Computed values

intermetallic Ru₇Pt [P4/mmm]
functional: DFT-LDA
total magnetic moment per atom: 0.23 μ_B/atom

ScGa2AlN4 [P-42m]
functional: PET-OMat-S (machine-learned potential)
V/N: 12.2 A^3/atom

In [Im3̄m], ε = +2% along [111], all other strain components zero
functional: BLYP
theoretical electronic band gap: 0.00 eV
experimental value: unstrained In (I4/mmm): band gap = 0 eV (a metal, no gap)

ordered Ga₀.₅Al₀.₅ [P3̄m1], +2.4% biaxial strain parallel to (0001)
functional: DFT-LDA
average DOS within approximately ±0.2 eV of the Fermi level: 0.393 states/eV per atom

bismuth ruthenium scandium oxide Bi₂RuScO₆ [R3]
functional: DFT (PBEsol)
unit cell dimension a: 5.686 Å
lattice constant c: 13.64 Å
theoretical density: 8.606 g/cc
mean nearest-neighbor separation: 2.102 Å

tungsten niobium sulfide WNbS₄, atomically thin sheet
functional: PW91
average DOS within approximately ±0.2 eV of the Fermi level: 0.461 states/eV per atom

intermetallic Lu₂ScGa₉ [P3̄m1]
functional: DFT (PBE)
formation energy: -0.48 eV atom⁻¹

ScGe2SbS5, sheet, +2% uniaxial strain along a shortest lattice vector
functional: r2SCAN meta-GGA
remark: doubtful
E_vac − E_VBM: 6.64 eV

brookite (TiO₂), -1.2% biaxial strain parallel to (001)
functional: GFN1-xTB (tight binding)
V/N: 9.5 A^3/atom
experimental value: unstrained TiO2 (Pbca): volume = 10.72 Å³/atom (diffraction)

smithsonite (ZnCO3) [R-3c], at 20 GPa
functional: optB88-vdW
electron band mass: 0.79 m0

intermetallic AuCuSn₂ [Pnnm], [001] axis strained uniaxially by +2%
functional: CHGNet 0.3.0 (machine-learned potential)
V/N: 21.7 A^3/atom

ScSbSeTe₂, atomically thin sheet
functional: DFT-LDA
mean 2D Young's modulus: 65.95 N/m

iron nickel silicide FeNiSi₂ [P2₁], -3% biaxial strain parallel to (001)
functional: DFT (PBE)
E_strain: 25.56 meV/atom
average in-plane stress (tensile positive): -12.63 GPa

magnesium chloride MgCl₂ [P4₂/mnm]
functional: MACE-MPA-0 (machine-learned potential)
V/N: 22.5 A^3/atom
experimental value: MgCl2 (P-3m1): volume = 22.68 Å³/atom (diffraction)

WMoGeSi₃ [Cm], +3% biaxial strain in (001), no Poisson relaxation
functional: DFT-LDA
theoretical electronic band gap: 0.00 eV

epsilon-FeSi [P213], -1% biaxial strain in the (111) plane
functional: HSE06 hybrid DFT
remark: doubtful: the step to a band edge, which was taken from another method's bands, may not hold here
theoretical electronic band gap: 1.40 eV
experimental value: unstrained FeSi (P213): band gap = 0.06 eV (electrical transport)

As2S2Te [I41md]
functional: PET-OMat-S (machine-learned potential)
remark: without LO-TO splitting
highest Γ-point phonon frequency: 369 cm-1

ordered Sn₀.₃₇₅Si₀.₆₂₅ [Cm]
functional: DFT (PBE)
average DOS within approximately ±0.2 eV of the Fermi level: 0.141 states/eV per atom

CaF2-type CoSi₂
functional: SCAN
average DOS within approximately ±0.2 eV of the Fermi level: 0.322 states/eV per atom
average electron speed at the Fermi level: 7.882 10⁵ m/s

cubic Li₃Bi
functional: r2SCAN meta-GGA
softest optical mode frequency at q = 0 (negative if unstable): 155.4 cm-1

AlBNAs [R3m], -2.25% biaxial strain parallel to (0001)
functional: DFT (PBEsol)
V/N: 11.9 A^3/atom

Te [Pm3̄m], [110] axis strained uniaxially by -1%
functional: DFT-LDA
average DOS within approximately ±0.2 eV of the Fermi level: 0.594 states/eV per atom
average electron speed at the Fermi level: 15.19 10⁵ m/s

Pb5STe4 [I4/mmm], +2.25% shear strain between [001] and [100]
functional: PET-MAD-S 1.6 (machine-learned potential)
E_strain: 0.471 meV/atom
shear stress σs: 0.210 GPa

In₂Al₃PSb₄ [R3m], lattice fixed to that of In₂Ga₃PSb₄
functional: DFT (PBE)
mean nearest-neighbor separation: 2.647 Å
average Al-site bond length (first coordination sphere): 2.639 Å